{"formula": "Pt2Te", "sg": "P63/mmc", "case": "(0001) surface, 8.7 Å film", "xc": "rVV10", "theoretical energy gap [eV]": 0.00}
{"formula": "Cu4SnGeTe6", "sg": "Cm", "xc": "r²SCAN", "theoretical energy gap [eV]": 0.00}
{"formula": "PtNiSi", "sg": "P4/nmm", "case": "(001) surface plane, 12.0 Å thin film", "lab value": "bulk PtNiSi (P-62m): band gap = 0 eV (metallic, no gap)", "xc": "HSE06", "theoretical energy gap [eV]": 0.00}
{"formula": "ZrMoGe", "sg": "Pnma", "case": "(001) surface, 4.1 Å film", "xc": "PBEsol+DMFT", "theoretical energy gap [eV]": 0.00}
{"formula": "Nb8Ir", "sg": "I4/mmm", "xc": "HSE06", "theoretical energy gap [eV]": 0.00}
{"formula": "2H-SnS2", "sg": "P-3m1", "case": "sheet, 2 layers", "lab value": "SnS2 (P-3m1): band gap = 2.27 eV (monolayer)", "xc": "r2SCAN+D3(BJ)", "theoretical energy gap [eV]": 1.92}
{"formula": "Ca2PdAu", "sg": "Fm-3m", "case": "(110) surface plane, 7.5 Å thin film", "xc": "BEEF-vdW", "theoretical energy gap [eV]": 0.00}
{"formula": "Na6CdGe2", "sg": "C2/m", "xc": "r²SCAN", "theoretical energy gap [eV]": 0.00}